Calculated properties

AlB5N6 (P-6m2) by HSE06@PBE → calculated band gap 5.14 eV
Ga4Te3S (P3m1) by PBE+D3(BJ) → calculated band gap 0.44 eV
Mo4S5Se3 (P3m1), biaxial ε_∥ = +2%, (0001) plane by r2SCAN+rVV10 → calculated band gap 0.00 eV
Cd2SSe, sheet, on the lattice of Sn2SSe by HSE06 → calculated band gap 1.27 eV
Ni4GeSi3 (R3) by AM05 → calculated band gap 0.00 eV
Sr2ZnTeO6 (C2/m) by PBE0@PBE → calculated band gap 3.95 eV; vs measured: band gap 4.14 eV (powder, 298 K, diffuse reflectance)
BaCoCO2 (P4/mmm), same cell size and shape as SrCoCO2 by PBE → calculated band gap 0.00 eV
InGaAsP (Cm), biaxial ε_∥ = -3%, (010) plane by SCAN → calculated band gap 0.46 eV
Pb4Sb2S5Te2 (R-3m), uniaxial strain ε = -0.8% along [1-100] by rev-vdW-DF2 → calculated band gap 0.22 eV
Pt-Mn compound PtMn2 (Immm) by LDA (remark: not the ground state) → calculated band gap 0.00 eV
HgZn2PAs (P4mm) by HSE06 → calculated band gap 0.00 eV
SnSi5C4Ge2 (Cm), biaxial ε_∥ = +2.25%, (010) plane by r²SCAN → calculated band gap 0.00 eV